With phonons alone in PBEsol, at 300 K, we obtain for Mg3N (P63/mmc, No. 194) a mean free path of electrons at 300 K of 12.1 nm. Calculations on Hg3Sb2OF6 (C2, No. 5) with r2SCAN yield an energy of formation of -1.70 eV per atom. With r²SCAN+rVV10, we obtain for Te7O12F4 (C2, No. 5) a barrier to sliding of 11.05 meV/Å² and a barrier to sliding, at the harder gap if there are two of 11.05 meV/Å². Calculations on TaBe2 (Fd-3m) with r2SCAN yield a resistivity at 300 K of a square wire 8 nm wide in r2SCAN of 44.0 μΩ cm. Calculations on K2Cd2SnP (P4mm) with r2SCAN yield an energy of formation of -0.33 eV per atom. With HSE06, we obtain for Tl2BiIBr4 (Pnma) a calculated band gap of 2.43 eV. With phonons alone in r²SCAN, at 300 K, we obtain for Sc3As2S (I4/mmm, No. 139) a mean free path of electrons at 300 K in r2SCAN of 11.4 nm. Calculations on Ir2AlGe2 (P-3m1, No. 164) with PBEsol yield a phonon-limited resistivity at 300 K along the best direction of 13.54 μΩ cm, a ratio of the highest to the lowest resistivity by direction of 1.80, a phonon-limited resistivity at 77 K by Ziman's formula of 2.76 μΩ cm, a rise of the phonon-limited resistivity with temperature at 300 K of 0.36 % per K, a Drude lifetime of the electrons at 300 K of 15.2 fs and a plasma energy in PBEsol of 4.50 eV. Calculations on Ra2MgCl6 (Fm-3m, No. 225) with r²SCAN+rVV10 yield a density of 4.89 g/cm³, an energy above competing phases of 5 meV/atom and a cohesive energy of 4.17 eV/atom. Calculations on Sr2HfSnO6 (R-3, No. 148) with r2SCAN yield a hole mass in the heaviest direction of 2.83 mₑ, a holes' distance to the next band at their edge of 0.62 eV, an electrons' least distance to the next band, among the states near their edge of 1.02 eV, a holes' least distance to the next band, among the states near their edge of 0.00 eV, a distance from the electrons' edge to the other spin's of 0.00 eV and a distance from the holes' edge to the other spin's of 0.00 eV. Calculations on PtPS (P21/c, No. 14) with r2SCAN yield an electronic permittivity of 12.45, a lowest optical vibration at Γ of 56 cm⁻¹, a highest vibration at Γ, with the longitudinal shift of 506 cm⁻¹ and a polar coupling factor 1/ε∞ − 1/ε0 of 0.0079. Calculations on BiO(IO3) (Pca21) with r²SCAN+rVV10 yield a density of 7.52 g/cm³, an energy above competing phases of -45 meV/atom and a cohesive energy of 3.43 eV/atom. With r2SCAN, we obtain for NbNi5Ga4 (P-3m1) a volume of 12.5 Å³ per atom. With r²SCAN, of the electrons alone, at long wavelengths, we obtain for ordered TlBr0.75Cl0.25 (P4/mmm, No. 123) a birefringence of 0.004 and a refractive index of 2.357. With PBEsol, we obtain for CaMgCd (P4/nmm, No. 129) (wavelength: 800, thickness: 10) a yellowness b* of 12, a chroma C* of 12, a share of sunlight that a flat surface absorbs of 25 %, a transmittance of daylight through a film 10 nm thick of 45 %, a width of the hyperbolic range of photon energy of 0.00 eV and a contrast of the reflectance between polarisations at 800 nm of 6 points. With r²SCAN+rVV10, we obtain for MgSnN2 (Pmc21) a calculated band gap of 1.42 eV. When MgSnN2 (alloy, Fm-3m) is measured, the band gap is 2.3 eV. Calculations on KAgBr4 (I4/mcm, No. 140) with r²SCAN+rVV10 yield a calculated least direct gap of 0.39 eV. Calculations on La2CeO5 (R-3m, No. 166) with r2SCAN yield a bulk modulus of 140 GPa. With evGW0, we obtain for BaIr2P2 (P3121) a calculated band gap of 0.35 eV. With r2SCAN, we obtain for RbHClF (Cm) a net moment of 0.00 μB per atom. With HSE06, we obtain for CsF3 (Cmcm) a calculated band gap of 4.21 eV. Calculations on CsAu2Zn (R-3m, No. 166) with r²SCAN+rVV10, from the Fermi surface yield a mean plasma frequency of 4.63 eV. Calculations on V2OsSi2 (P4/mbm, No. 127) with r2SCAN yield a volume of 12.9 Å³ per atom. Calculations on HfTaC2 (P4/nmm, No. 129) with r²SCAN+rVV10, from the Fermi surface yield a mean plasma frequency of 5.56 eV. With r2SCAN, we obtain for NaTl-type LiZn a phonon-limited resistivity at 300 K along the best direction in r2SCAN of 7.46 μΩ cm, a ratio of the highest to the lowest resistivity by direction in r2SCAN of 1, a phonon-limited resistivity at 77 K by Ziman's formula of 1.10 μΩ cm, a rise of the phonon-limited resistivity with temperature at 300 K in r2SCAN of 0.38 % per K, a Drude lifetime of the electrons at 300 K in r2SCAN of 10.1 fs and a plasma energy in r2SCAN of 8.08 eV. Calculations on KCo2As2 (I4/mmm, No. 139) with PBEsol yield a resistivity at 300 K of 23.6 μΩ cm. With DD-r²SCANH with spin-orbit coupling, we obtain for lithium potassium molybdate (Cc, No. 9) a calculated band gap of 8.33 eV. Calculations on ThAu2Pb (Fm-3m) with isotropic Eliashberg theory in PBEsol yield a superconducting temperature by isotropic Eliashberg theory of 0.1 K. Calculations on tantalum oxyphosphate (Ama2, No. 40) with r²SCAN, for one domain at 0 K yield a size of the longitudinal piezoelectric coefficient d along c of 26.5 pC/N. Calculations on Y5Ir2Bi (I4/mcm, No. 140) with r2SCAN yield a Fermi velocity of 2.36 10⁵ m/s. With HSE06, we obtain for CsBiOSe (Cmc21, No. 36) a net moment of 0.00 μB per atom. Calculations on Si7AsH7 (P1, No. 1) with r²SCAN+rVV10 yield a density of 2.01 g/cm³, an energy above competing phases of 40 meV/atom and a cohesive energy of 3.52 eV/atom.